r²SCAN predicts that the TaAu5(10-10) surface (space group P-62m) (8.5 Å film) has a specific surface energy of 1.34 J m-2.
GGA-PBEsol gives the BaMgAg(100) surface (space group I4/mmm) (7.1 Å film) a specific surface energy of 0.57 J m-2.
MACE-MPA-0 (machine-learned potential) gives Co3NiB4 (space group Cm) a polycrystalline shear wave velocity of 3.946 km s⁻¹ and an elastic-constant Debye temperature TD of 659.8 K.
r²SCAN gives the Hf8Al(001) surface (space group I4/mmm) (6.4 Å film) a vacuum work function of 3.83 eV.
HISS predicts that the (100) surface of La2FeAlO6 (space group I4/m) (8.1 Å film) (remark: not the ground state) has an electron affinity (EA) of 2.87 eV.
MACE-MPA-0 (machine-learned potential) predicts that the point defect H_i[0] in Cd2HgSeTe2 (space group P3m1) (36-atom cell, from the pure elements) has an energy of formation of 1.01 eV.
GGA-PBEsol predicts that CdO (space group P63/m) has a cell volume per atom of 19.4 Å³/atom. Experimentally, CdO (Fm-3m) has a volume of 12.94 Å³/atom (diffraction).
r²SCAN predicts that the SrPtCuAl5(010) surface (space group Imm2) (10.9 Å film) has a specific surface energy of 1.32 J m-2.
HSE gives the point defect Zn_Au in AuCr4GaS8 (space group F-43m) (1 in 4) (remark: not the ground state) a density of states within about 0.4 eV of the Fermi energy of 0.058 states/eV per atom, a total spin magnetic moment of the cell of 47 μB and a largest on-site spin moment of 2.902 μB.
HSE predicts that the TbNi2P2(100) surface (space group I4/mmm) (7.7 Å film) (remark: doubtful) has a density of states within about 0.2 eV of the Fermi energy of 0.266 states/eV per atom.
GGA-PBEsol predicts that Ca2Sb2O2Se3 (space group C2/m) (remark: doubtful: the gap is so narrow that the bands may be crossed or inverted) has a theoretical energy gap of 0.06 eV.
MVS predicts that SnMoSe3Te (space group Pm) has a density of states within about 0.2 eV of the Fermi energy of 0.457 states/eV per atom.
GGA-PBEsol predicts that the ordered Cd0.25Zn0.75Se0.5Te0.5(11-20) surface (space group P3m1) (6.3 Å film) has a specific surface energy of 0.25 J m-2.
HISS predicts that a (10-10) film of Zr6AlAs2 (about 13 Å thick (on the ordered crystal's own axes)) has a vacuum work function of 3.35 eV.
HSE gives the point defect Ga_Ge in gamma-magnesium orthogermanate (1 in 8) (remark: doubtful: the cells may be in different spin or electronic states, so their differences needn't come from the stated change) a theoretical largest gap near EF of 5.120 eV and a theoretical energy gap between occupied and unoccupied states of 0.000 eV. Experimentally, Mg2GeO4 (spinel, Fd-3m) has an optical gap of 5.1 eV (film, spectroscopic ellipsometry).
vdW-DF-cx gives CoRuP2 (space group P21/m) a density of states within about 0.4 eV of the Fermi energy of 0.467 states/eV per atom.
HSE predicts that the point defect Cl_O (site 2 of 4) in ordered Sr0.5Ca0.5RuO3 (space group Amm2) (1 in 18) has a ΔE_sub of 2.26 eV.
GGA-PBEsol predicts that vanadium dioxide (VO2) (space group P-1) has a density of states within about 0.4 eV of the Fermi energy of 0.450 states/eV per atom, a near-EF spin polarization of 79.62 % and a largest on-site spin moment of 1.243 μB.
vdW-DF-cx gives HfTaN (space group P4/nmm) a density of states within about 0.2 eV of the Fermi energy of 0.478 states/eV per atom.
r2SCAN+D3(BJ)-ATM predicts that the (001) surface of LiPoO2Br (space group P21/m) (21.5 Å film) has a specific surface energy of 0.94 J m-2.
GGA-PBEsol gives the point defect V_Al[0] in Ti3Ir2NiInAl2 (space group Amm2) (27-atom cell) a density of states within about 0.4 eV of the Fermi energy of 0.594 states/eV per atom.
PET-OMat-S (machine-learned potential) gives Co2PtNi (space group I4/mmm) a C44 of 118.6 GPa, an isotropic Poisson ratio (VRH) of 0.260, a longitudinal wave velocity of the polycrystalline aggregate of 4.794 km s⁻¹, a polycrystalline shear wave velocity of 2.728 km s⁻¹ and an elastic-constant Debye temperature TD of 392.6 K.
PET-OMAD-S (machine-learned potential) gives the Pb3Sn2S4Se(100) surface (space group I4mm) (8.3 Å film) a specific surface energy of 0.31 J m-2.
GGA-PBEsol predicts that the (001) surface of V4Al5 (space group I4/mmm) (7.1 Å film) has a specific surface energy of 1.88 J m-2.